In experiments on BN (hexagonal (layered), P63/mmc), the smallest direct gap is 6.42 eV (film, 300 K, photocurrent excitation spectroscopy).
Task: estimate the QSGW result for hexagonal BN (-1.5% uniaxial strain along [1-100]).
Answer: computed lowest direct band-gap energy E_dir 7.446 eV